Simulation summary

compound; symmetry; case; theory; remark; result; observed
PtIn2; Fm-3m; -; PET-MAD-S 1.6 (machine-learned potential); -; mean atomic volume 22 A^3/atom; volume 21.37 Å³/atom (diffraction)
orthorhombic Ba1 Cu1 Gd1 Te3; Cmcm; -; PBE+U; -; "a 4.468 angstrom; lattice parameter b 14.97 angstrom; cell parameter along the c axis 11.55 angstrom"; a = 4.42, b = 14.693, c = 11.36 Å (single crystal, 100.15 K, synchrotron single-crystal X-ray diffraction, on the paper's own axes)
Rh3Te8; R-3; -1.5% uniaxial strain along [1-100]; PET-OMat-S (machine-learned potential); -; "strain energy 1.283 meV atom⁻¹; stress along the uniaxial loading direction (positive for tension) -1.121 GPa"; -
tetragonal Ca2 Cr1 O6 Ti1; P4/mmm; -; DFT (LDA); -; "near-Fermi-level density of states (DOS, window half-width ≈ 0.2 eV) 0.309 states/eV per atom; spin polarization near EF 89.54 %; highest spin moment of any atom 1.646 Bohr magnetons"; -
IrSi; P213; -; PET-MAD-S 1.6 (machine-learned potential); -; min. optical phonon freq. at Γ (imag. as negative) 114.2 cm⁻¹; -
rhombohedral Al2 As1 P1; R3m; -; GW (G0W0@PBE); -; calculated E_gap 2.1 eV; -
rhombohedral Bi1 Na1 O6 Ti2; R3; -; hybrid DFT (HSE06); -; calculated E_gap 3.9 eV; Na0.5Bi0.5TiO3 (alloy, R3c): optical gap 3.03 eV (ceramic, direct-gap Tauc plot, UV-visible Tauc plot)
tetragonal As3 Hf1 Se1 Zr1; P4mm; -; PET-OMat-S (machine-learned potential); without LO-TO splitting; highest phonon wavenumber at q = 0 (without LO–TO splitting) 221 cm⁻¹; -
GeSiN2O; P21; -1% uniaxial strain along [010]; DFT-PBEsol; -; "a 5.398 angstrom; lattice parameter b 4.951 angstrom; cell parameter along the c axis 5.412 angstrom; density 3.721 g cm⁻³; nearest-neighbor distance averaged over all atoms 1.706 angstrom; shortest O–X distance (X in the first shell) 1.644 angstrom"; -
monoclinic Ga3 In1 O6; Cm; +3% isotropic strain within the (001) plane; DFT-PBE; -; conduction-band effective mass 0.19 m0; -
Sr2TiSnO6; I4/m; -; DFT-PBE; -; "density 5.601 g cm⁻³; nearest-neighbor distance averaged over all atoms 2.117 angstrom; a 5.655 angstrom; cell parameter along the c axis 8.117 angstrom; Sn-site bond length averaged over the 6 nearest neighbours 2.078 angstrom"; -
monoclinic La1 O6 Sc2 Y1; Pm; -; SevenNet-l3i5 (machine-learned potential); without LO-TO splitting; highest phonon wavenumber at q = 0 (without LO–TO splitting) 649 cm⁻¹; -
orthorhombic Ge1 O4 Zr1; Pmn2₁; under biaxial strain of +3% in the (100) plane, other dimensions fixed; AM05; -; conduction-band effective mass 0.34 m0; -
CoNi2Si; Fm-3m; -; SevenNet-l3i5 (machine-learned potential); without LO-TO splitting; highest phonon wavenumber at q = 0 (without LO–TO splitting) 230 cm⁻¹; -
rhombohedral Ga1 In2 O6 Sc1; R3; -; mBJ; -; calculated E_gap 4.3 eV; -
Pb2CdSe3; P-3m1; -; PW91; -; mean atomic volume 28 A^3/atom; -